Simulation summary

At the DFT-HSE06 level, KAgC2 in P4/mmm (-2.25% biaxial strain in the (110) plane) shows a lattice constant a of 4.280 Å, a lattice constant c of 5.197 Å, a density of 2.983 g/cm³, a mean distance to the nearest neighbour of 1.871 Å, a shortest distance from K to its first shell of neighbours of 3.045 Å and a longest distance from K to its first shell of neighbours of 3.131 Å.
According to DFT-r2SCAN, Pb2CdSnTe4 in P4mm (-2.4% biaxial strain in the (110) plane) has a lattice constant a of 4.491 Å, a lattice constant c of 12.40 Å, a density of 7.677 g/cm³, a mean distance to the nearest neighbour of 3.025 Å, a shortest distance from Pb to its first shell of neighbours of 3.110 Å and a longest distance from Pb to its first shell of neighbours of 3.269 Å.
According to r2SCAN+D3(BJ), Sr2SnI6 (strontium tin iodide) in C2/m (under biaxial strain of +1.5% in the (001) plane) has a lattice constant a of 19.75 Å, a lattice constant b of 4.749 Å, a lattice constant c of 8.790 Å, a density of 4.301 g/cm³, a mean distance to the nearest neighbour of 3.241 Å and a shortest distance from I to its first shell of neighbours of 3.198 Å.
At the DFT-PBEsol level, Cu2CoCrO4 (copper cobalt chromium oxide) in C2/m (under biaxial strain of -1.2% in the (001) plane) shows a lattice constant a of 4.832 Å, a lattice constant b of 2.852 Å, a lattice constant c of 11.45 Å, a density of 6.360 g/cm³, a mean distance to the nearest neighbour of 1.857 Å and a shortest distance from O to its first shell of neighbours of 1.833 Å.
According to DFT-r2SCAN, Ge2PbSi8Sn in P1 has a lattice constant a of 6.945 Å, a lattice constant b of 6.956 Å, a lattice constant c of 6.973 Å, a density of 4.200 g/cm³, a mean distance to the nearest neighbour of 2.400 Å and a mean distance from Ge to its 4 nearest neighbours of 2.483 Å.
According to DFT-r2SCAN, ordered Ba0.5Sr0.5Te in R3m has a lattice constant a of 4.766 Å, a lattice constant c of 24.95 Å, a density of 4.873 g/cm³ and a mean distance to the nearest neighbour of 3.404 Å.
According to DFT-r2SCAN, Mg2LaAs2 (magnesium lanthanum arsenide) in P-3m1 has a lattice constant a of 4.372 Å, a lattice constant c of 7.283 Å, a density of 4.647 g/cm³ and a mean distance to the nearest neighbour of 2.743 Å.
At the DFT-r2SCAN level, AsSc2Te in P63/mmc shows a lattice constant a of 3.977 Å, a lattice constant c of 13.35 Å, a density of 5.314 g/cm³ and a mean distance to the nearest neighbour of 2.775 Å.
At the DFT-r2SCAN level, V in Im-3m (+0.75% uniaxial strain along [111]) shows a lattice constant a of 2.982 Å, a density of 6.378 g/cm³, a mean distance to the nearest neighbour of 2.577 Å, a shortest distance from V to its first shell of neighbours of 2.577 Å, a longest distance from V to its first shell of neighbours of 2.601 Å and a mean transverse strain of -0.328 %. Experimentally, unstrained V (Im-3m) has a = 3.032 Å (polycrystal, from Archimedes density) and a density of 6.09 g/cm³ (298 K, X-ray density).
At the DFT-r2SCAN level, AsGa3InN3 in Cm shows a lattice constant a of 11.29 Å, a lattice constant b of 3.463 Å, a lattice constant c of 6.104 Å, a density of 6.229 g/cm³, a mean distance to the nearest neighbour of 2.035 Å and a β of the conventional cell of 99.85 °.
At the DFT-r2SCAN level, KBr (potassium bromide) in Cmcm shows a lattice constant a of 5.620 Å, a lattice constant b of 9.736 Å, a lattice constant c of 6.557 Å, a density of 2.203 g/cm³, a mean distance to the nearest neighbour of 3.245 Å and a mean distance from Br to its 5 nearest neighbours of 3.258 Å. Measurements on KBr (cubic, Fm-3m) find a density of 2.75 g/cm³ (specific gravity).
At the DFT-r2SCAN level, Sr2As in I4/mmm shows a lattice constant a of 4.837 Å, a lattice constant c of 16.87 Å, a density of 4.209 g/cm³, a mean distance to the nearest neighbour of 3.185 Å and a mean distance from As to its 9 nearest neighbours of 3.378 Å.
At the r2SCAN+D3(BJ) level, SeTeW in C2/m (under biaxial strain of -1% in the (100) plane) shows a lattice constant a of 15.06 Å, a lattice constant b of 3.323 Å, a lattice constant c of 6.171 Å, a density of 9.200 g/cm³, a mean distance to the nearest neighbour of 2.608 Å and a shortest distance from Te to its first shell of neighbours of 2.814 Å.
At the rVV10 level, ordered Zr0.5Ti0.5Se2 in P2/m (-2% [010] uniaxial strain) shows a lattice constant a of 6.136 Å, a lattice constant b of 3.633 Å, a lattice constant c of 6.451 Å, a density of 5.253 g/cm³, a mean distance to the nearest neighbour of 2.621 Å and a shortest distance from Se to its first shell of neighbours of 2.598 Å.
At the DFT-r2SCAN level, the Ti-Ir compound Ti3Ir in Fm-3m (remark: doubtful: the cells may be in different spin or electronic states, so their differences needn't come from the stated change) shows a lattice constant a of 6.263 Å, a density of 9.078 g/cm³ and a mean distance to the nearest neighbour of 2.712 Å.
At the DFT-r2SCAN level, fluorite-type In2Pt (under biaxial strain of +1.2% in the (111) plane) shows a lattice constant a of 6.427 Å, a density of 10.63 g/cm³, a mean distance to the nearest neighbour of 2.762 Å, a shortest distance from Pt to its first shell of neighbours of 2.762 Å, a longest distance from Pt to its first shell of neighbours of 2.790 Å and a strain normal to the (111) plane of -1.421 %. As measured, unstrained In2Pt (CaF2 type, Fm-3m) has a = 6.36 Å. As measured, unstrained In2Pt (damiaoite, Fm-3m) has a density of 10.94 g/cm³ (given as specific gravity).
According to DFT-r2SCAN, ScAlN2 in R-3m (at 12 GPa) has a lattice constant a of 2.993 Å, a lattice constant c of 14.55 Å, a density of 4.411 g/cm³, a mean distance to the nearest neighbour of 2.083 Å, a shortest distance from N to its first shell of neighbours of 2.052 Å and a longest distance from N to its first shell of neighbours of 2.173 Å.
According to DFT-r2SCAN, ordered ZnS0.2Se0.8 in R3m has a lattice constant a of 3.967 Å, a lattice constant c of 48.60 Å, a density of 5.075 g/cm³ and a mean distance to the nearest neighbour of 2.414 Å.
At the DFT-r2SCAN level, TiWP2 in P-3m1 shows a lattice constant a of 3.236 Å, a lattice constant c of 6.497 Å, a density of 8.278 g/cm³ and a mean distance to the nearest neighbour of 2.473 Å.
According to DFT-r2SCAN, Al2Se3 in Imm2 has a lattice constant a of 3.849 Å, a lattice constant b of 11.65 Å, a lattice constant c of 5.642 Å, a density of 3.817 g/cm³ and a mean distance to the nearest neighbour of 2.361 Å. Experimentally, Al2Se3 (wurtzite, P63mc) has a density of 3.9 g/cm³.
According to DFT-r2SCAN, Ba2Rh2Si3Ge3 in C2 (-2.25% uniaxial strain along [001]) has a lattice constant a of 6.284 Å, a lattice constant b of 10.47 Å, a lattice constant c of 6.124 Å, a density of 6.453 g/cm³, a mean distance to the nearest neighbour of 2.618 Å and a shortest distance from Si to its first shell of neighbours of 2.385 Å.
At the DFT-r2SCAN level, the Pd-Zn compound PdZn7 in Fm-3m shows a lattice constant a of 7.634 Å, a density of 8.422 g/cm³ and a mean distance to the nearest neighbour of 2.699 Å.
According to DFT-HSE06, Au2SiTe4Zn in I-4 has a lattice constant a of 6.219 Å, a lattice constant c of 12.12 Å, a density of 7.073 g/cm³ and a mean distance to the nearest neighbour of 2.610 Å.
At the DFT-r2SCAN level, As2Ga2InSb in P3m1 shows a lattice constant a of 4.214 Å, a lattice constant c of 10.44 Å, a density of 5.440 g/cm³ and a mean distance to the nearest neighbour of 2.548 Å.
At the DFT-r2SCAN level, H2HfSe in Pmn21 (+1% [100] uniaxial strain) shows a lattice constant a of 3.521 Å, a lattice constant b of 4.999 Å, a lattice constant c of 5.478 Å, a density of 8.938 g/cm³, a mean distance to the nearest neighbour of 2.138 Å and a shortest distance from H to its first shell of neighbours of 2.000 Å.
At the DFT-r2SCAN level, MgB in R-3m shows a lattice constant a of 3.123 Å, a lattice constant c of 17.94 Å, a density of 2.309 g/cm³ and a mean distance to the nearest neighbour of 2.125 Å.
According to DFT-r2SCAN, the Zr-V-Cr compound Zr2V3Cr in R-3m has a lattice constant a of 5.345 Å, a lattice constant c of 11.71 Å, a density of 6.659 g/cm³ and a mean distance to the nearest neighbour of 2.615 Å.
According to HSE06+D3, beta-HgI2 has a lattice constant a of 4.862 Å, a lattice constant b of 7.618 Å, a lattice constant c of 14.12 Å, a density of 5.769 g/cm³, a mean distance to the nearest neighbour of 2.627 Å and a shortest distance from I to its first shell of neighbours of 2.627 Å. In experiments on it, a = 4.734, b = 7.408, c = 13.943 Å (diffraction, on the paper's own axes) and the density is 6.094 g/cm³ (β (yellow, orthorhombic)).
According to DFT-HSE06, Cs3Au2I (cesium gold iodide) in Immm has a lattice constant a of 5.357 Å, a lattice constant b of 7.619 Å, a lattice constant c of 16.11 Å, a density of 4.645 g/cm³, a mean distance to the nearest neighbour of 3.750 Å and a shortest distance from Cs to its first shell of neighbours of 3.728 Å.
According to r2SCAN+rVV10, Bi2GeTe4 in R-3m has a lattice constant a of 4.333 Å, a lattice constant c of 41.97 Å, a density of 7.306 g/cm³, a mean distance to the nearest neighbour of 3.026 Å, a shortest distance from Bi to its first shell of neighbours of 3.049 Å and a longest distance from Bi to its first shell of neighbours of 3.260 Å. Experimentally, Bi2GeTe4 (R-3m) has a = 4.323 Å (trigonal) and a density of 7.54 g/cm³ (hexagonal).
According to DFT-r2SCAN, CuFeSb (copper iron antimonide) in P4/nmm has a lattice constant a of 3.875 Å, a lattice constant c of 6.369 Å, a density of 8.376 g/cm³ and a mean distance to the nearest neighbour of 2.638 Å. As measured, it has a = 3.912, c = 6.262 Å (polycrystal, 300 K, structure refinement).
According to DFT-r2SCAN, P3Sb in R3 has a lattice constant a of 8.462 Å, a lattice constant c of 4.489 Å, a density of 3.842 g/cm³, a mean distance to the nearest neighbour of 2.320 Å and a mean distance from Sb to its 3 nearest neighbours of 2.608 Å.